First-principles data

Ti2NbN3 (I4/mmm, No. 139) (-1.2% biaxial strain in the (001) plane) was studied in PET-MAD-S 1.6 (machine-learned potential), where its mean atomic volume equals 9.8 Å³ per atom. Sc6CdB2Sb (P4/mmm, No. 123) was studied in GGA-PBEsol, where its heat of formation equals -0.48 eV/atom. Zn2SeS (P3m1, No. 156) (+2% uniaxial strain along [11-20], other dimensions held) was studied in Stillinger-Weber (force field), where its ΔE vs. the undeformed cell equals 3.212 meV per atom and its longitudinal stress in uniaxial tension (+) or compression (−) equals 2.391 GPa. Within r²SCAN, InGaO3 (Cm) (+1% uniaxial strain along [010]) is found to have a hole effective mass m_h* harmonically averaged over directions of 1.780 m₀. Within GGA-PBE, LiPbSn (P63/mmc, No. 194) (remark: doubtful) is found to have a DOS near E_F (about ±0.2 eV) of 0.456 states/eV per atom. PtPbSeTe (P4/mmm, No. 123) was studied in r2SCAN+SOC, where its DOS near E_F (about ±0.2 eV) equals 0.445 states/eV per atom. K2SeBr6 (Fm-3m) (+0.75% biaxial strain in the (001) plane) was studied in SevenNet-l3i5 (machine-learned potential), where its mean atomic volume equals 34.2 Å³ per atom. In the lab, unstrained K2SeBr6 (Fm-3m) shows a volume of 30.91 Å³/atom (diffraction). Within r²SCAN, Al4PAs2Sb (Cm, No. 8) is found to have a theoretical minimum direct energy gap of 1.342 eV. Ni3Ag3Sb2 (P4mm, No. 99) was studied in MACE-MPA-0 (machine-learned potential), where its mean atomic volume equals 16.5 Å³ per atom. Sn2Si3CGe4 (Imm2) (-1% biaxial strain in the (001) plane) was studied in r²SCAN, where its longest C bond length in the first coordination shell equals 2.293 Å and its (001) out-of-plane strain equals 0.804 %. TaV2W3 (Cmmm, No. 65) was studied in GGA-PBEsol, where its mean atomic volume equals 15.2 Å³ per atom. FeO4 (C2/c, No. 15) (on the lattice of RuO4) was studied in r2SCAN+D3(BJ), where its ⟨d_NN⟩ equals 1.592 Å and its average distance from the Fe site to its 4 nearest neighbors equals 1.592 Å.